According to GGA-PBEsol, Co2PtGa3 (space group P4/mmm) has a near-Fermi-level density of states (DOS, window half-width ≈ 0.4 eV) of 0.422 states/eV per atom.
At the MACE-MPA-0 (machine-learned potential) level, BaSrCaMg (space group P4mm) (1 + 1 superlattice) shows a G_VRH of 9.78 GPa, a Young's modulus (Voigt–Reuss–Hill average) of 24.42 GPa, a C11 of 25.45 GPa, a C12 of 10.39 GPa, a C13 of 13.48 GPa and a C33 of 19.98 GPa.
At the MACE-MPA-0 (machine-learned potential) level, Rh2Ag (space group P-3m1) shows an enthalpy of formation of 0.16 eV/atom.
According to r²SCAN, triclinic Zn2Sn2PBi2Sb (space group P1) (remark: doubtful: it includes the strain energy of another functional's geometry) has an enthalpy of formation of -0.04 eV/atom.
At the MACE-MPA-0+D3(BJ) (machine-learned potential) level, orthorhombic CsTlPdSe2 (space group Imm2) shows an enthalpy of formation of -0.63 eV/atom.
At the PET-OMAD-S (machine-learned potential) level, Ta2Pd5Ir5 (space group P2/m) (1 + 1 superlattice) shows a bulk modulus K of 264 GPa.
According to HSE06, orthorhombic Y2CrFeIn (space group Pmmm) ((1,1) superlattice) has an enthalpy of formation of 0.44 eV/atom.
At the MACE-MPA-0 (machine-learned potential) level, MgCdTe2 (space group C2/m) shows a volume of 28.0 Å^3/atom.
According to PET-MAD-S 1.6 (machine-learned potential), Pd2S (space group P63/mmc) has a C44 of 47.70 GPa, a polycrystalline Poisson's ratio ν (Hill average) of 0.403, an aggregate compressional wave velocity VP of 4.663 km/s, a polycrystalline transverse sound velocity of 1.882 km/s and a θD from the mean sound velocity of 252.2 K.
According to HISS, cubic TiRhNi4 (space group F-43m) has a near-Fermi-level density of states (DOS, window half-width ≈ 0.4 eV) of 0.563 states/eV per atom.
At the r²SCAN level, tetragonal AgCu2InBi2 (space group P-4m2) shows a D_calc of 9.551 g/cm^3, a ⟨dNN⟩ of 2.785 angstrom, an a of 4.539 angstrom, a lattice constant c of 6.479 angstrom and a mean Cu–neighbor distance (8 nearest neighbors) of 2.788 angstrom.
At the mBEEF level, monoclinic BaSrAg4Al2 (space group C2/m) ((2,2) superlattice) (remark: doubtful: it includes the strain energy of another functional's geometry) shows an enthalpy of formation of -0.30 eV/atom.
At the HSE06 level, cubic KTaO3 (space group Pm-3m) (remark: doubtful: two programs disagree under PBEsol) shows a strong-absorption onset (α = 10 μm⁻¹) of 4.372 eV, a n at 193 nm of 2.165 and a k (193 nm) of 0.963. Experimentally, it has a refractive index of 2.24 (cubic perovskite, at 633 nm, 298 K).
According to OFR2, orthorhombic Ti6SnGeN2 (space group Amm2) ((1,1) superlattice) (remark: doubtful: it includes the strain energy of another functional's geometry) has an enthalpy of formation of -1.17 eV/atom.
According to MACE-MPA-0 (machine-learned potential), orthorhombic Co2PtPdCuSi (space group Pmm2) ((1,1) superlattice) has a G_VRH of 30.83 GPa, a Young's modulus (Voigt–Reuss–Hill average) of 86.19 GPa, a largest normal-mode wavenumber at the simulation cell's Brillouin-zone center of 343.4 cm^-1, a polycrystalline Poisson's ratio ν (Hill average) of 0.398, an aggregate compressional wave velocity VP of 4.335 km/s and a polycrystalline transverse sound velocity of 1.785 km/s.
At the r²SCAN level, hexagonal ZrMnGeC (space group P-6m2) shows a near-Fermi-level density of states (DOS, window half-width ≈ 0.4 eV) of 0.427 states/eV per atom, a spin polarization near the Fermi level of -15.53 % and a largest on-site spin moment of 3.149 μ_B.
At the r²SCAN level, orthorhombic V2RuPt (space group Pmmm) ((1,1) superlattice) shows a D_calc of 11.99 g/cm^3, a ⟨dNN⟩ of 2.643 angstrom, an a of 2.753 angstrom, a unit-cell parameter b of 3.637 angstrom, a lattice constant c of 5.507 angstrom and a mean Pt–neighbor distance (12 nearest neighbors) of 2.717 angstrom.
According to optPBE-vdW, ScTiGa (space group P4/nmm) has a near-Fermi-level density of states (DOS, window half-width ≈ 0.4 eV) of 1.163 states/eV per atom, a spin polarization near the Fermi level of -1.85 % and a largest on-site spin moment of 0.285 μ_B.
According to r²SCAN, tetragonal HfTiGe2O8 (space group I-4) ((1,1) superlattice) (remark: doubtful) has a conduction-band effective mass of 6.92 mₑ.
According to HSE06, orthorhombic NbPtSi (space group Pnma) has a volume of 15.0 Å^3/atom. In experiments on NbPtSi (Pnma), the volume is 15.00 Å³/atom (diffraction).
At the r²SCAN level, tetragonal Cr2Ga (space group I4/mmm) shows a near-Fermi-level density of states (DOS, window half-width ≈ 0.4 eV) of 0.728 states/eV per atom, a G_VRH of 111.5 GPa, a C11 of 362.7 GPa, a C12 of 140.7 GPa, a C13 of 145.7 GPa and a C33 of 295.0 GPa.
At the GGA-PBEsol level, monoclinic BiSbTe2Se2 (space group C2/m) ((2,2) superlattice) shows a D_calc of 6.414 g/cm^3, a ⟨dNN⟩ of 2.708 angstrom, an a of 16.42 angstrom, a unit-cell parameter b of 4.245 angstrom, a lattice constant c of 11.82 angstrom and a β (conventional cell) of 110.7 °.
According to r²SCAN, tetragonal Fe2Pt2NiAuCu2 (space group P-4m2) ((2,2) superlattice) has a volume of 13.4 Å^3/atom.
According to MACE-MPA-0 (machine-learned potential), rhombohedral ordered ZnSe0.25Te0.75 (space group R3m) has a bulk modulus K of 47 GPa.
At the GGA-PBEsol level, orthorhombic SrNi2Ge (space group Pmmn) shows an enthalpy of formation of -0.44 eV/atom.
At the r²SCAN level, orthorhombic TiTaMoCo (space group Imm2) (remark: doubtful) shows a volume of 15.3 Å^3/atom.
At the LDA level, Zr8MnNi (space group C2/m) (1 + 1 superlattice) shows a near-Fermi-level density of states (DOS, window half-width ≈ 0.4 eV) of 1.244 states/eV per atom.
At the AM05 level, orthorhombic Nb3Si (space group Pmmn) shows a near-Fermi-level density of states (DOS, window half-width ≈ 0.4 eV) of 0.765 states/eV per atom.
According to r²SCAN, trigonal TiNbNi2Cu2 (space group P-3m1) has an a of 4.166 angstrom, a lattice constant c of 5.148 angstrom, a D_calc of 8.269 g/cm^3, a ⟨dNN⟩ of 2.466 angstrom and a mean Ni–neighbor distance (11 nearest neighbors) of 2.614 angstrom.
According to PET-OMAD-S (machine-learned potential), tetragonal LaAgIn3 (space group I4mm) has a G_VRH of 20.34 GPa, a Young's modulus (Voigt–Reuss–Hill average) of 54.96 GPa, a C11 of 77.68 GPa, a C12 of 53.81 GPa, a C13 of 48.67 GPa and a C33 of 98.38 GPa.
According to GGA-PBEsol, tetragonal Pt6AgAu (space group P4/mmm) ((2,2) superlattice) has a near-Fermi-level density of states (DOS, window half-width ≈ 0.4 eV) of 0.975 states/eV per atom.
According to LDA, SrPt3B (space group P4mm) has a calculated energy gap of 0.00 eV.